DFT results

| Formula | Space group | Case | Functional | Remark | Result | measured |
|---|---|---|---|---|---|---|
| lanthanum yttrium tantalum oxide LaYTa2O8 | #13 | superlattice, 2/2 stacking | r²SCAN-L | - | hole effective mass (harmonic mean over directions) 2.296 m0 | - |
| Ba2Cu2BiAs | P-6m2 | 1 + 1 superlattice | PET-MAD-S 1.6 (machine-learned potential) | - | E_form -0.78 eV per atom | - |
| Sn2SeS | #2 | superlattice, 4/4 stacking | r²SCAN+rVV10 | - | volume 25.6 Å3/atom | - |
| Mg-Hf-Zr-In compound MgHfZrIn | #47 | superlattice, 2/2 stacking | r²SCAN | - | density of electronic states g(E) within roughly 0.4 eV on either side of the Fermi level 0.763 states/eV per atom | - |
| Ni-Sn-Al compound Ni2Sn2Al | #164 | - | HSE | - | computed band gap E_g 0.00 eV | - |
| aluminium antimonide | #136 | - | DFT-LDA | - | median photon energy hν for optical transitions 3.379 eV | - |
| Ge2BiAsSe2 | #11 | superlattice, 2/2 stacking | rev-vdW-DF2 | - | volume 27.0 Å3/atom | - |
| zirconium platinum cobalt germanide Zr2PtCo3Ge4 | #115 | - | MACE-MPA-0 (machine-learned potential) | - | bulk elastic modulus 172 GPa | - |
| calcium lead phosphide CaPbP2 | #122 | - | HSE | - | computed band gap E_g 1.48 eV | - |
| Hf-Fe-Zn-Ag compound HfFeZn2Ag2 | #115 | superlattice, 2/2 stacking | MGGAC | - | density of electronic states g(E) within roughly 0.4 eV on either side of the Fermi level 0.533 states/eV per atom; DOS spin polarization near E_F -53.13 %; largest local magnetic moment (spin contribution) 2.847 Bohr magnetons | - |
| HgMgCd4Se4Te2 | #31 | superlattice, 2/2 stacking | GGA-PBEsol | - | E_form -0.53 eV per atom | - |
| Y-Ag-Au-Mg compound Y4AgAuMg2 | #123 | superlattice, 1/1 stacking | HSE | - | density of electronic states g(E) within roughly 0.4 eV on either side of the Fermi level 0.610 states/eV per atom | - |
| GeSSe | C2/m | - | rev-vdW-DF2 | - | E_form -0.28 eV per atom | - |
| ZrTiSeTe3 | Pm | - | rev-vdW-DF2 | - | volume 27.0 Å3/atom | - |
| potassium silver bromide KAgBr2 | #59 | superlattice, 2/2 stacking | PET-OMat-S+D3(BJ) (machine-learned potential) | - | volume 28.9 Å3/atom | - |
| Y-Cd-Au-Zn compound Y4CdAuZn2 | #25 | superlattice, 1/1 stacking | OFR2 | - | density of electronic states g(E) within roughly 0.4 eV on either side of the Fermi level 0.777 states/eV per atom | - |
| CuTlSe2 | I-42d | - | HSE | doubtful: it includes the strain energy of another functional's geometry | E_form -0.32 eV per atom | formation enthalpy -97.22 kJ/mol (298 K, EMF with liquid electrolyte) |
| copper aluminum gallium oxide Cu2AlGaO4 | #13 | superlattice, 2/2 stacking | SevenNet-l3i5 (machine-learned potential) | - | Hill shear modulus 62.25 GPa; aggregate Young's modulus Y (VRH) 165.1 GPa; VRH Poisson's ratio 0.326; polycrystalline longitudinal sound velocity 6.588 km s⁻¹; transverse wave speed c_T in a polycrystalline solid 3.349 km s⁻¹; Debye temperature from elastic constants 506.1 K | - |
| ZrNb2Cd | P42/mmc | - | r²SCAN | - | density of electronic states g(E) within roughly 0.4 eV on either side of the Fermi level 1.113 states/eV per atom | - |
| tungsten carbide WC2 | #166 | - | r²SCAN+SOC | - | E_form 1.09 eV per atom | - |
| Ta-Ti compound TaTi | #47 | superlattice, 1/1 stacking | GGA-PBEsol | - | volume 17.3 Å3/atom | - |
| niobium tungsten sulfide NbWS4 | #166 | superlattice, 1/1 stacking | PBEsol+DMFT | - | computed band gap E_g 0.00 eV | - |
| Os4Al | I4/m | - | optPBE-vdW | - | E_form 0.05 eV per atom | - |
| Li2RbTlTeSe | #6 | superlattice, 2/2 stacking | MACE-MPA-0 (machine-learned potential) | - | volume 29.2 Å3/atom | - |